[hybrid DFT (HSE06)] W [Fd-3m], +1.5% biaxial strain in the (001) plane: calculated energy gap = 0.00 eV [expt.: unstrained W (Im-3m): band gap = 0 eV (a metal, no gap)]